Computed values

Mn2O5Sr2 (No. 123), initially P4/mmm / DFT-PBEsol (remark: not the ground state) / D_calc 5.532 g/cc / average nearest-neighbour interatomic distance 2.053 Å / length of lattice vector a 5.430 Å / c lattice constant 3.717 Å / minimum nearest-neighbour distance for Mn 1.858 Å
Mg2GeSiN4 (Pc), at 5 GPa / HSE06@PBE / calculated minimum direct energy gap 5.261 eV
Ge2Sc2Te5 (No. 164) / revPBE (remark: doubtful: it includes the strain energy of another functional's geometry) / ΔEf -0.7 eV atom⁻¹
AlGaLa2O6 (No. 127) / MACE-MPA-0 (machine-learned potential) / ΔEf -3.1 eV atom⁻¹
CrO3 (No. 40), +1.5% strain along [001], no Poisson relaxation / DFT-PBEsol / calculated VBM–CBM gap 2.0 eV [expt.: unstrained CrO3 (Ama2): optical gap = 2.0 eV (crystalline)]
As2MnNi (No. 164), -2.4% equibiaxial strain in (0001) / DFT-PBE (remark: not the ground state) / length of lattice vector a 3.488 Å / c lattice constant 5.547 Å / D_calc 7.487 g/cc / average nearest-neighbour interatomic distance 2.431 Å / distance from nickel to the closest atom in its first coordination shell 2.417 Å / maximum first-shell bond length around nickel 2.774 Å
cubic perovskite BaO3Ti, -0.75% equibiaxial strain in (001) / DFT-r2SCAN / harmonic average of the effective mass of holes over crystal directions 1.119 m₀
HgAs2O6 (P-31m), +2.25% biaxial strain in the (0001) plane / DFT-PBEsol / strain energy per atom 12.59 meV atom⁻¹ / average in-plane stress (tensile positive) 7.826 GPa
Be3O4Zn (No. 121) / PBE+D3(BJ) / mean atomic volume 8 Å^3/atom
Hg2SSe (No. 8), +2.4% equibiaxial strain in (001) / r2SCAN+rVV10 / mean atomic volume 28 Å^3/atom
Ta (No. 229) / DFT-PBEsol / bulk modulus 208 GPa [expt.: bulk modulus = 197.8 GPa (polycrystal, ultrasonic interferometry with X-ray diffraction to 12 GPa)]
AsGa4N3 (No. 156) / r2SCAN+rVV10 (remark: doubtful: it includes the strain energy of another functional's geometry) / ΔEf -0.4 eV atom⁻¹
NaSb (No. 123), using the NaBi cell parameters / SevenNet-l3i5 (machine-learned potential) (remark: without LO-TO splitting) / ω_max(Γ) 109 cm^-1
Y2SSe2 (P-6m2), +1% biaxial strain in the (0001) plane / DFT-PBEsol / lowest ω_opt(Γ) (< 0 if imaginary) -32.12 cm^-1 / mean high-frequency relative permittivity 6.402
rock-salt CdTe (No. 225) / WC (remark: without LO-TO splitting) / ω_max(Γ) 93 cm^-1 [expt.: CdTe (F-43m): highest zone-centre phonon = 141 cm⁻¹ (Raman scattering)]
BaSe2 (No. 139) / DFT (LDA) / mean atomic volume 30 Å^3/atom [expt.: BaSe2 (C2/c): volume = 33.10 Å³/atom (diffraction)]